DFT results

r²SCAN gives IrU2Ge2 (C2/m) (non-spin-polarized) a cell volume per atom of 19.7 Å3/atom. r2SCAN+U predicts that Nb2Fe2O7 (Imm2) has a cell volume per atom of 13.1 Å3/atom. r²SCAN gives Mn2Be3Ge (P63/mmc) a cell volume per atom of 10.6 Å3/atom. r²SCAN gives Mn2FeSbO6 (R3) a cell volume per atom of 11.2 Å3/atom. PBEsol gives RhCrTe (F-43m) a cell volume per atom of 18.5 Å3/atom. r2SCAN+U predicts that inverse spinel Fe2MgO4 (Imma) has a cell volume per atom of 10.5 Å3/atom. Experiment gives Fe2MgO4 (P4122) a volume of 9.98 Å³/atom (diffraction). PBE predicts that RbSbBF7 (R3m) has a cell volume per atom of 20.5 Å3/atom. r2SCANh predicts that La4B3N6 (C2/m) has a cell volume per atom of 15.3 Å3/atom. r²SCAN gives RbCsO (R-3m) a cell volume per atom of 30.5 Å3/atom. r2SCAN+rVV10 predicts that Cs2Au3TlAs2 (R-3m) has a cell volume per atom of 30.9 Å3/atom. r2SCAN+rVV10 predicts that Si5As3H (P-3m1) has a cell volume per atom of 21.2 Å3/atom. r²SCAN gives PaScBa2O6 (C2/m) a cell volume per atom of 15.6 Å3/atom. r²SCAN predicts that SnK2As2 (Ibam) has a cell volume per atom of 33.9 Å3/atom. PBE gives HgS (P6_3/mmc) a cell volume per atom of 21.9 Å3/atom. Experimentally, HgS (F-43m) has a volume of 25.05 Å³/atom (diffraction). r²SCAN gives PtNiLu2 (Amm2) a cell volume per atom of 19.7 Å3/atom. r²SCAN predicts that PbRhMgSc (F-43m) has a cell volume per atom of 18.5 Å3/atom. r²SCAN gives Zn5Cu3Ca4 (Pm) a cell volume per atom of 19.7 Å3/atom. r²SCAN predicts that double perovskite MoScSr2O6 has a cell volume per atom of 12.8 Å3/atom. r2SCAN+rVV10 gives Y2CBr2 (P-3m1) a cell volume per atom of 23.7 Å3/atom. r2SCAN+rVV10 predicts that AlBeFe2Mn4 (Pmm2) has a cell volume per atom of 12.0 Å3/atom. r²SCAN predicts that Cu2SrAs2 (I4/mmm) has a cell volume per atom of 19.0 Å3/atom. r2SCAN+D4 predicts that ordered Br0.5Cl0.5O2 (P2_1) has a cell volume per atom of 18.4 Å3/atom. r²SCAN predicts that CuLi7F9 (Fmm2) has a cell volume per atom of 8.8 Å3/atom. r2SCAN+rVV10 gives Cu2IO6 (P2) a cell volume per atom of 10.4 Å3/atom.